DFT-r2SCAN predicts that Y3ScO6 [No. 36] has a theoretical density of 5.012 g/cm³, an average nearest-neighbor distance ⟨dNN⟩ of 2.135 angstrom, a cell parameter a of 8.912 angstrom, a b of 10.94 angstrom, a unit-cell parameter c of 5.540 angstrom and a min. NN distance for Sc of 1.984 angstrom.

GFN1-xTB (tight binding) gives W2Mo2S7Se [Pm] a CBM effective mass of 0.79 m_0.

GFN1-xTB (tight binding) predicts that ordered Sn0.5Si0.125Ge0.375 [No. 156] (-1.5% biaxial strain in the (0001) plane) has a mean atomic volume of 27.7 Å³ per atom.

DFT-PBEsol gives ordered Ta0.5Nb0.5N [No. 187] (+1.5% uniaxial strain along [11-20]) a mean density of states in a window of roughly ±0.2 eV centred on EF of 0.081 states/eV per atom, an E_strain of 3.816 meV atom⁻¹ and a σ (uniaxial, tension positive) of 7.784 GPa.

DFT (LDA) gives MgCuO2 [No. 99] (remark: doubtful) a mean atomic volume of 9.9 Å³ per atom.

WC predicts that Sr2TiNbO6 [No. 123] (-1.5% biaxial strain in the (001) plane) has a mean density of states in a window of roughly ±0.2 eV centred on EF of 0.204 states/eV per atom.

DFT-PBEsol predicts that PtNi [P4/nmm] (on the lattice of RuNi) has a mean density of states in a window of roughly ±0.2 eV centred on EF of 1.545 states/eV per atom, a mean Fermi velocity ⟨vF⟩ of 2.798 10⁵ m/s, a spin polarisation near the Fermi level of -45.11 % and a maximum site-projected spin moment of 0.657 Bohr magnetons. As measured, unstrained Ni0.5Pt0.5 (alloy, Fm-3m) has an ordered moment of 0.28 μB (for Ni, magnetic diffuse neutron scattering).

optB88-vdW gives Pb2CGe [P-4m2] (remark: without LO-TO splitting) an ω_max(Γ) of 397 cm-1.

DFT-PBEsol gives ordered Al0.2Sc0.8N [No. 87] (+1.5% uniaxial strain along [001]) an average transverse strain of -0.312 %.

DFT-PBE predicts that Mg3P2 [No. 164] (-0.5% biaxial strain in the (0001) plane) has an E_strain of -1.158 meV atom⁻¹ and a mean in-plane stress (negative in compression) of -0.902 GPa.

PET-OMAD-S+D3(BJ) (machine-learned potential) gives Cd2AsCl [No. 156] an elastic stiffness coefficient c44 of 5.93 GPa, a Poisson's ratio from the Hill-averaged bulk and shear moduli of 0.381, a polycrystalline longitudinal sound velocity of 2.862 km s⁻¹, a shear sound speed (polycrystalline) of 1.255 km s⁻¹ and a Debye temperature ΘD from the average sound velocity of 140.1 K.

MACE-MPA-0 (machine-learned potential) gives Pa3Sb4 [I-43d] (-1% uniaxial strain along [110]) a mean atomic volume of 26.9 Å³ per atom.